First-principles data

| Compound | Symmetry | System | Functional | Remark | Result | measured |
|---|---|---|---|---|---|---|
| ordered W₀.₅Mo₀.₅Te₂ | - | nanosheet, biaxial strain ε_∥ = -1% | PBE0@PBE | - | electron affinity 2.93 eV | - |
| monoclinic La₃YO₆ | Pm, #6 | - | r²SCAN | - | cell volume per atom 15.7 Å³ per atom | - |
| Li2FeP2S6 | P312 | +1% biaxial strain in the (0001) plane | GGA-PBE | - | magnetic moment per atom 0.36 μB per atom | - |
| orthorhombic Cs₂Au₄CdS₄ | Ibam, #72 | - | GGA-PBE | - | density 6.704 g/cm³; average nearest-neighbour interatomic distance 2.596 Å; lattice constant a 7.157 Å; cell length b 11.55 Å; cell parameter along the c axis 15.51 Å; mean Cs-site bond distance (CN = 8) 3.687 Å | - |
| tetragonal Ba₂HfTaO₆ | P4/mmm, #123 | - | GGA-PBE | - | cell volume per atom 14.5 Å³ per atom | - |
| CuAlI3Br | Cm | - | PBE+D3(BJ) | - | harmonic average of the effective mass of holes over crystal directions 0.895 m0 | - |
| trigonal GaScNAs | P3m1, #156 | - | PET-MAD-S 1.6 (machine-learned potential) | without LO-TO splitting | highest-frequency Γ mode without LO–TO splitting 527 cm⁻¹ | - |
| orthorhombic Zn₃SeTe₂ | Imm2, #44 | - | PET-MAD-S 1.6 (machine-learned potential) | - | formation energy from the elements -0.68 eV per atom | - |
| trigonal AuAgSn₂ | P3m1, #156 | in the AuCuSn₂ lattice | GGA-PBE | - | DOS within ~0.4 eV of E_F 0.329 states/eV per atom | - |
| monoclinic Ge₁₁Sn | Cm, #8 | - | DFT-LDA | doubtful: it includes the strain energy of another functional's geometry | formation energy from the elements 0.02 eV per atom | - |
| tetragonal KNaMnF₄ | I4mm, #107 | - | GGA-PBEsol | - | density 3.004 g/cm³; average nearest-neighbour interatomic distance 2.149 Å; lattice constant a 4.131 Å; cell parameter along the c axis 12.51 Å; mean Mn-site bond distance (CN = 6) 2.070 Å | - |
| monoclinic Cd₃Mg₃S₅Se | Cm, #8 | - | GGA-PBEsol | - | formation energy from the elements -0.99 eV per atom | - |
| Cs3Fe2O4 | Cmcm | - | r²SCAN | - | maximum spin magnetic moment on a single atom 3.610 Bohr magnetons | - |
| orthorhombic Ti₂TaVSi₄ | Pmmm, #47 | - | GGA-PBEsol | - | calculated electronic band gap 0.00 eV | - |
| orthorhombic MgCo₃O₄ | Pmm2, #25 | under 10 GPa pressure | GGA-PBE | - | DOS within ~0.2 eV of E_F 0.825 states/eV per atom; near-E_F spin polarization -50.05 %; maximum spin magnetic moment on a single atom 2.240 Bohr magnetons | - |
| tetragonal MnPtNi₆ | P4/mmm, #123 | ε_[110] = +2%, uniaxial | MACE-MPA-0 (machine-learned potential) | - | total energy per atom referenced to zero strain 3.433 meV atom⁻¹; uniaxial stress (+ tensile, − compressive) 4.482 GPa | - |
| Heusler LiPd2Ge | Fm-3m | - | GGA-PBE | - | formation energy from the elements -0.59 eV per atom | - |
| hexagonal TiMoN₂ | P6̄m2, #187 | - | GGA-PBEsol | - | in-plane ρ_0 × λ (⊥ c) 19.73 10⁻¹⁶ Ω m²; ρ_0 × λ (∥ c) 58.65 10⁻¹⁶ Ω m² | - |
| W3Pd2Si4 | C2/m | - | GGA-PBEsol | - | cell volume per atom 14.1 Å³ per atom | - |
| orthorhombic BN | Fmm2, #42 | - | HSE06@PBE | - | calculated electronic band gap 4.61 eV | BN (hexagonal, P63/mmc): band gap 5.9 eV |
| orthorhombic MgCuH₃F | Amm2, #38 | - | GGA-PBE | - | DOS within ~0.2 eV of E_F 0.081 states/eV per atom | - |
| trigonal MgGeO₂ | P3m1, #156 | - | HSE06@PBE | - | calculated direct gap E_g,dir 2.116 eV | - |
| hexagonal HgS | P6₃mc, #186 | ε_[112̄0] = -2%, uniaxial | Stillinger-Weber (force field) | - | cell volume per atom 25.0 Å³ per atom | unstrained HgS (F-43m): volume 25.05 Å³/atom (diffraction) |
| rhombohedral Bi₂Sb₂S₃Se₃ | R3m, #160 | ε_[11̄00] = +0.5%, uniaxial | r2SCAN+D3(BJ) | - | conduction-band effective mass 0.21 m0 | - |